Calculated properties

rock-salt europium sulfide by DFT-PBE -> compression modulus 52 GPa; vs observed: bulk modulus = 61.5 GPa (NaCl-type (B1), X-ray diffraction under pressure)
cubic hafnium(IV) nitride in I-43d, no. 220 by PBE0 -> compression modulus 227 GPa; vs observed: bulk modulus = 227 GPa (powder, compression measurements)